Computed values

RPBE predicts that hexagonal Mg3ZnIn2 (No. 189) (remark: doubtful) has a near-Fermi-level density of states (DOS, window half-width ≈ 0.4 eV) of 0.416 states/eV per atom.
DFT-PBE predicts that rhombohedral Bi4SnGe3O14 (No. 166) has a D_calc of 8.233 g/cm^3, a ⟨dNN⟩ of 2.042 Å, a cell length a of 7.358 Å, a length of lattice vector c of 18.02 Å, a Sn–neighbour distance averaged over the 6 closest atoms of 2.094 Å and a Ge–neighbour distance averaged over the 6 closest atoms of 1.964 Å.
rVV10 gives a freestanding sheet of orthorhombic tin monoxide (No. 62) (1 layer thick) an ionization energy of 5.55 eV. In experiments on SnO (P4/nmm), the ionisation energy is 4.65 eV (film, p-type, measured in air, photoelectron spectroscopy in air).
DFT-HSE06 predicts that the (11-20) face of trigonal magnesium germanium nitride (No. 156) (4.8 Å slab) has a calculated band gap Eg of 1.99 eV. In the lab, MgGeN2 (Pna21) shows a band gap of 4.28 eV (film, optical transmittance).
PBE+D3(BJ) gives orthorhombic KLaC2O6 (No. 31) (remark: doubtful: it includes the strain energy of another functional's geometry) an enthalpy of formation of -2.22 eV per atom.
DFT-PBEsol gives the (0 1 0) face of monoclinic RhMnS4 (No. 14) (5.5 Å slab) (remark: doubtful) a near-Fermi-level density of states (DOS, window half-width ≈ 0.2 eV) of 0.578 states/eV per atom.
DFT-r2SCAN predicts that rhombohedral Hf3TiC2N2 (No. 160) has a near-Fermi-level density of states (DOS, window half-width ≈ 0.4 eV) of 0.248 states/eV per atom.
PBE+U predicts that the (1 0 0) face of monoclinic Mg3Zn2O5 (No. 12) (17.3 Å slab) has an electron work function of 4.99 eV.
DFT-r2SCAN predicts that orthorhombic BAl2P2As (No. 44) has a volume per atom of 18.1 A^3/atom.
DFT-PBEsol gives the Ge_P defect (site 2 of 2) in monoclinic B6N3AsP2 (No. 8) (1-in-4 replacement) a near-Fermi-level density of states (DOS, window half-width ≈ 0.4 eV) of 0.048 states/eV per atom.
r2SCAN+SOC gives TiNbSi4 (F222) (remark: doubtful: it includes the strain energy of another functional's geometry) an enthalpy of formation of -0.53 eV per atom.
DFT-PBE predicts that Pb substituting for Al (site 2 of 5) in YAl5N6 (P3m1) (1 in 15) has a net magnetic moment of the simulation cell (spin only) of 1 μ_B and a largest atomic spin magnetic moment of 0.096 μ_B.
revPBE gives Co substituting for Ti (site 2 of 2) in Ti2NbVO8 (P1) (1 in 6) (remark: doubtful: it includes the strain energy of another functional's geometry) a substitution energy E_sub of 5.82 eV.
DFT (LDA) predicts that a sheet of GeBiSbSe4 (R3m) (1 layer) (remark: doubtful: the gap is so narrow that the bands may be crossed or inverted) has a calculated direct band gap of 0.407 eV.
HSE06@PBE predicts that the (001) surface of GeSiO4 (C2) (6.3 Å film) has an ionization energy of 9.51 eV.
DFT-PBE gives tetragonal LaSi2NbO8 (No. 119) a cell length a of 6.957 Å and a length of lattice vector c of 6.027 Å.